With HSE06, we obtain for Al2BiGaO6 (space group R3, no. 146) (1:1 superlattice) a formation energy per atom of -2.24 eV atom⁻¹. With AM05, we obtain for La2SrBaN2O2 (space group R3m, no. 160) (1:1 superlattice) (remark: doubtful: it includes the strain energy of another functional's geometry) a formation energy per atom of -2.11 eV atom⁻¹. With PBEsol, we obtain for ZrTiSi (space group Pma2) (2 + 2 superlattice) a formation energy per atom of -0.66 eV atom⁻¹. Calculations on InScAg2S4 (space group P2221, no. 17) (2:2 superlattice) with r2SCAN yield a formation energy per atom of -0.94 eV atom⁻¹. Calculations on AlPdY2 (space group Amm2, no. 38) with PET-OMat-S (machine-learned potential) yield a formation energy per atom of -0.64 eV atom⁻¹. With PET-OMat-S (machine-learned potential), we obtain for CuMoNbTi (space group Pmmm, no. 47) (1:1 superlattice) a formation energy per atom of -0.07 eV atom⁻¹. Calculations on Sc6AsPS4 (space group Pmmm) (1 + 1 superlattice) with PET-OMat-S (machine-learned potential) yield a formation energy per atom of -1.76 eV atom⁻¹. Calculations on Ga3CdCa (space group I-4m2, no. 119) with PBEsol yield a formation energy per atom of -0.36 eV atom⁻¹. Calculations on W3Mo3Ta2 (space group Pmmm, no. 47) (1:1 superlattice) with AM05 (remark: doubtful: it includes the strain energy of another functional's geometry) yield a formation energy per atom of -0.09 eV atom⁻¹. In experiments on Ti3Al (P63/mmc), the formation enthalpy is -100 kJ/mol. With LDA, we obtain for Ti3Al (space group P63/mmc) (remark: doubtful: it includes the strain energy of another functional's geometry) a formation energy per atom of -0.28 eV atom⁻¹. With SevenNet-l3i5 (machine-learned potential), we obtain for HgGeSb2 (space group I-42d, no. 122) a formation energy per atom of 0.08 eV atom⁻¹. Calculations on D03 Fe3Ga (space group Fm-3m) with WC yield a formation energy per atom of -0.11 eV atom⁻¹. With PET-OMat-S (machine-learned potential), we obtain for Ce3CaSe2S2 (space group Pmm2, no. 25) (2:2 superlattice) a formation energy per atom of -1.92 eV atom⁻¹. Calculations on NiCoTaSi3 (space group R3m, no. 160) with SevenNet-l3i5 (machine-learned potential) (remark: doubtful: it relaxed to a cell whose proportions differ from the given one's by over 8%) yield a formation energy per atom of -0.44 eV atom⁻¹. Calculations on CuPN2 (space group I-42d) with r2SCAN (remark: doubtful: two programs disagree under PBEsol) yield a formation energy per atom of -0.33 eV atom⁻¹. Calculations on AuHfGeSi (space group P4/nmm, no. 129) with r2SCAN yield a formation energy per atom of -0.31 eV atom⁻¹. Experiment gives Fe3C (α, Pnma) a formation enthalpy of 5.8 kcal/mol (298 K). Calculations on Fe3C (space group P6322) with r2SCAN-L (remark: doubtful: it includes the strain energy of another functional's geometry) yield a formation energy per atom of 0.09 eV atom⁻¹. Calculations on Ga2Cu2ZrHf (space group P-3m1, no. 164) (1:1 superlattice) with PBEsol yield a formation energy per atom of -0.45 eV atom⁻¹. Calculations on fergusonite LuNbO4 (space group C2/c) with HSE06 yield a formation energy per atom of -3.32 eV atom⁻¹. Calculations on ZrTaNbMoS8 (space group Pm) (2 + 2 superlattice) with LDA (remark: doubtful: it includes the strain energy of another functional's geometry) yield a formation energy per atom of -1.39 eV atom⁻¹. Calculations on Ag2Cs3I (space group P4/mmm, no. 123) with MACE-MPA-0 (machine-learned potential) yield a formation energy per atom of -0.51 eV atom⁻¹. Calculations on NbSeSH (space group P3m1, no. 156) (3:3 superlattice) with SevenNet-0+D3(BJ) (machine-learned potential) yield a formation energy per atom of -0.81 eV atom⁻¹. Calculations on Fe2NiGa (space group F-43m) with RPA@PBEsol (remark: doubtful: it includes the strain energy of another functional's geometry) yield a formation energy per atom of -0.20 eV atom⁻¹. With PET-OMat-S (machine-learned potential), we obtain for Hf2GaB (space group R3m) a formation energy per atom of -0.45 eV atom⁻¹. Calculations on TaRu (space group P4/nmm) with PBEsol yield a formation energy per atom of -0.15 eV atom⁻¹. Calculations on MnCu2Ag2ZnAl2 (space group P4mm) (1 + 1 superlattice) with r2SCAN (remark: doubtful: it includes the strain energy of another functional's geometry) yield a formation energy per atom of -0.10 eV atom⁻¹. With BEEF-vdW, we obtain for PbSnRh10 (space group Cmmm, no. 65) (1:1 superlattice) (remark: doubtful: it includes the strain energy of another functional's geometry) a formation energy per atom of -0.03 eV atom⁻¹. With PBEsol, we obtain for CuIrAgNb (space group Pmmm, no. 47) a formation energy per atom of 0.09 eV atom⁻¹. With PBEsol, we obtain for SnCs2GeCl2Br4 (space group Cm, no. 8) (1:1 superlattice) a formation energy per atom of -1.35 eV atom⁻¹. With r2SCAN, we obtain for In4AgNi (space group P4/nbm, no. 125) (1:1 superlattice) a formation energy per atom of -0.07 eV atom⁻¹. With HSE06, we obtain for Cd2TeSSe4 (space group C2/m, no. 12) (2:2 superlattice) (remark: doubtful: it includes the strain energy of another functional's geometry) a formation energy per atom of -0.11 eV atom⁻¹. Calculations on CrVB2 (space group C2/m, no. 12) (4:4 superlattice) with PET-OMat-S (machine-learned potential) yield a formation energy per atom of -0.68 eV atom⁻¹.